Simulation summary

We ran DFT (r2SCAN) on BaMg6Hg2 in P4/mmm and found that its energy of formation is -0.23 eV/atom.
When Ta5Mo4Fe in P4/mmm is calculated with DFT (r2SCAN), the energy of formation is -0.16 eV/atom.
We ran DFT (r2SCAN) on Tl2SnO3 in Pnma and found that its energy of formation is -1.22 eV/atom.
We ran DFT (r2SCAN) on ZnRu4O10 in P4_2/mnm and found that its energy of formation is -1.20 eV/atom.
We ran DFT (r2SCAN) on orthorhombic perovskite SrZrO3 in Pnma and found that its energy of formation is -3.60 eV/atom. In experiments on it, the formation enthalpy is -1768 kJ/mol (orthorhombic perovskite, powder, 298.15 K, emf third-law analysis combined with binary oxide data).
We ran vdW-DF-cx on Pt3Se4 in R-3m and found that its energy of formation is -0.33 eV/atom.
We ran DFT (r2SCAN) on Bi16Sn15WO56 in P-1 and found that its energy of formation is -1.62 eV/atom.
We ran r²SCAN+rVV10 on Ga2Te5 in I4/m and found that its energy of formation is -0.29 eV/atom.
When Ti4MoIr3 in I4/mmm is calculated with DFT (r2SCAN), the energy of formation is -0.86 eV/atom.
We ran DFT (r2SCAN) on Ni2Sn in P6_3/mmc and found that its energy of formation is -0.10 eV/atom.
When Zr2NiAs2 in P63/mmc is calculated with r²SCAN+rVV10, the energy of formation is -1.16 eV/atom.
When Ba3Nb2O7 in I4/mmm is calculated with r²SCAN+rVV10, the energy of formation is -3.14 eV/atom.
We ran r²SCAN+rVV10 on Cu3Ag4 in I4/mmm and found that its energy of formation is 0.05 eV/atom.
When wurtz-stannite Li2CdGeS4 is calculated with r²SCAN+rVV10, the energy of formation is -1.00 eV/atom.
When alpha-Sr2V2O7 in P-1 is calculated with DFT (r2SCAN), the energy of formation is -3.03 eV/atom.
When CuCrP2Se6 in C2 is calculated with r²SCAN+rVV10, the energy of formation is -0.34 eV/atom.